DFT results

Within HSE06 hybrid DFT, AlAuB4 (space group P6/mmm) (at 12 GPa) is found to have a density of states within about 0.2 eV of the Fermi level of 0.087 states/eV per atom. HfNi6Ge6 (space group P6/mmm) ((0001)-plane biaxial strain: +0.75%) was studied in r2SCAN meta-GGA, where its lattice constant a equals 5.106 Å, its lattice constant c equals 7.691 Å, its density equals 9.240 g/cm³, its mean distance to the nearest neighbour equals 2.442 Å, its shortest distance from Ni to its first shell of neighbours equals 2.419 Å and its longest distance from Ni to its first shell of neighbours equals 2.646 Å. BaCrF6 (space group R-3m) (in the ferromagnetic phase) was studied in r2SCAN meta-GGA, where its lattice constant a equals 7.344 Å, its lattice constant c equals 7.099 Å, its density equals 4.557 g/cm³ and its mean distance to the nearest neighbour equals 1.950 Å. Experimentally, BaCrF6 (R-3m) has a = 7.328, c = 7.137 Å. BaGa2In2O7 (space group R32) was studied in DFT (PBEsol), where its electron effective mass equals 0.44 m_e. Within DFT (PBEsol), Zr15Ru (space group Pm-3m) is found to have a density of states within about 0.4 eV of the Fermi level of 1.418 states/eV per atom. Within DFT-LDA, Hg6S2SeTe3 (space group C2/m) is found to have a calculated band gap of 0.00 eV. Within mBEEF, SnS (space group Pm-3m) is found to have a density of states within about 0.2 eV of the Fermi level of 0.467 states/eV per atom and a mean Fermi velocity of 5.687 10⁵ m/s. Within DFT (PBEsol), CoPdSn2 (space group P-3m1) is found to have a calculated band gap of 0.00 eV. ordered Hf0.5Ti2.5Si2 (space group P4/m) was studied in HSE03, where its calculated band gap equals 0.00 eV. Within DFT (PBEsol), Pb2CN2Cl2 (space group C2/m) (remark: without LO-TO splitting) is found to have a highest zone-center phonon of 1985 cm-1. Within DFT (PBEsol), Rh5Ni3 (space group Cmmm) is found to have a density of states within about 0.2 eV of the Fermi level of 1.700 states/eV per atom, a spin polarisation near the Fermi level of -2.43 % and a largest spin moment on one atom of 0.543 μB. TaMo2 (space group Fd-3m) was studied in MACE-MPA-0 (machine-learned potential), where its bulk modulus equals 225 GPa. Within r2SCAN+D3(BJ), C2H6N4Se2 (space group P21/c) is found to have a lattice constant a of 6.239 Å, a lattice constant b of 4.731 Å, a lattice constant c of 11.89 Å, a density of 2.568 g/cm³, a mean distance to the nearest neighbour of 1.184 Å and a β of the conventional cell of 115.9 °. TiSe2 (space group R-3m) ((0001)-plane biaxial strain: +2.4%) was studied in r2SCAN+rVV10, where its mean Fermi velocity equals 2.907 10⁵ m/s. RbAuF6 (space group R-3m) was studied in DFT (PBEsol) (remark: without LO-TO splitting), where its highest zone-center phonon equals 621 cm-1. La2AsTe (space group P63/mmc) was studied in HSE12, where its density of states within about 0.2 eV of the Fermi level equals 0.408 states/eV per atom. Within PBEsol+DMFT, CrB-type VB (space group Cmcm) is found to have a largest lasting moment of a d shell in the paramagnet of 0.071 μB, a largest instantaneous moment of a d shell of 1.764 μB and a mass enhancement of the quasiparticles of 1.178. AgCuInGaSe4 (space group I-4) (+3% biaxial strain in the (100) plane) was studied in r2SCAN meta-GGA, where its calculated smallest direct gap equals 0.237 eV. Within DFT (PBEsol), Na2LiFeH6 (space group Fm-3m) is found to have an elastic constant C44 of 38.33 GPa, a largest spin moment on one atom of 1.095 μB, a Poisson's ratio (Hill average) of 0.181, a longitudinal speed of sound in a polycrystal of 6.373 km/s, a transverse speed of sound in a polycrystal of 3.977 km/s and an elastic Debye temperature of 632.7 K. Within CAM-B3LYP, Mo15Sn2Se19 (space group R-3c) (-2% biaxial strain in the (0001) plane) is found to have a volume of 22.7 Å³/atom. Mn2B (space group I4/mcm) (+3% uniaxial strain along [100]) was studied in DFT-LDA, where its density of states within about 0.2 eV of the Fermi level equals 0.803 states/eV per atom. Within r2SCAN+D3(BJ), Bi2Te3 (space group Fmm2) is found to have a volume of 35.9 Å³/atom. Experimentally, Bi2Te3 (R-3m) has a volume of 33.87 Å³/atom (diffraction). Within MACE-MPA-0 (machine-learned potential), Rb2MnI4 (space group I4/mmm) (remark: not the ground state; without LO-TO splitting) is found to have a highest zone-center phonon of 105 cm-1. Within GW (G₀W₀@HSE06), ordered In0.25Al0.75P (space group Amm2) is found to have a calculated smallest direct gap of 2.460 eV.